DFT-HSE06 run on pyrite FeS2 (Pa-3) finished: bulk elastic modulus = 133 GPa; vs experimental value: bulk modulus 147 GPa (pyrite, single crystal, 298 K, derived from single-crystal elastic constants)
rev-vdW-DF2 run on rocksalt ZrC finished: bulk elastic modulus = 229 GPa; vs experimental value: bulk modulus 223.1 GPa
B3LYP run on B20 CoSi finished: bulk elastic modulus = 198 GPa; vs experimental value: bulk modulus 207 GPa
r2SCAN+D4 run on Mn3Sn (P63/mmc) finished: bulk elastic modulus = 73 GPa; vs experimental value: bulk modulus 64.5 GPa (hexagonal kagome, antiferromagnetic, single crystal, 300 K, resonant ultrasound spectroscopy)
MS2 run on NbSe₃ (P2₁/m, #11) finished: bulk elastic modulus = 28 GPa
LAK run on Pb5Ge3O11 (P3) finished: bulk elastic modulus = 39 GPa; vs experimental value: bulk modulus 39.44 GPa (trigonal, single crystal, 298 K, Hill average of single-crystal constants, adiabatic, resonance)
SCAN run on antifluorite Na₂S (Fm-3m, #225) finished: bulk elastic modulus = 33 GPa; vs experimental value: bulk modulus 49.4 GPa (antifluorite)
DFT-r2SCAN run on Sr2Co2O5 (Ima2) finished: bulk elastic modulus = 106 GPa
rVV10, Reuss's bound, as under hydrostatic pressure run on portlandite Ca(OH)₂ finished: bulk elastic modulus = 38 GPa; vs experimental value: bulk modulus 33 GPa
vdW-DF3-opt2 run on filled skutterudite LaRu₄Sb₁₂ finished: bulk elastic modulus = 99 GPa; vs experimental value: bulk modulus 98 GPa (filled skutterudite)
BEEF-vdW run on V₂AlC MAX phase finished: bulk elastic modulus = 174 GPa; vs experimental value: bulk modulus 152 GPa (sound velocities)
PET-OMat, Reuss's bound at 300 K, on a structure that the potential relaxed and DFT didn't run on rock-salt NaF (Fm-3m) finished: bulk elastic modulus = 37 GPa; vs experimental value: bulk modulus 51.4 GPa (4.2 K)
HSE06+D3, Reuss's bound, as under hydrostatic pressure run on NaNO₂ (Imm2, #44) finished: bulk elastic modulus = 30 GPa; vs experimental value: bulk modulus 21.9 GPa (single crystal, X-ray diffraction in a diamond anvil cell)
optB86b-vdW run on CaGeO₃ perovskite (Pnma, #62) finished: bulk elastic modulus = 177 GPa; vs experimental value: bulk modulus 194 GPa (orthorhombic perovskite, single crystal, high-pressure single-crystal X-ray diffraction)
DFT-r2SCAN run on FeAl₂O₄ (Fd-3m, #227) finished: bulk elastic modulus = 208 GPa; vs experimental value: bulk modulus 210.3 GPa (spinel, 298 K, adiabatic, ultrasonic pulse)
optB86b-vdW run on B2 NiAl finished: bulk elastic modulus = 167 GPa; vs experimental value: bulk modulus 166 GPa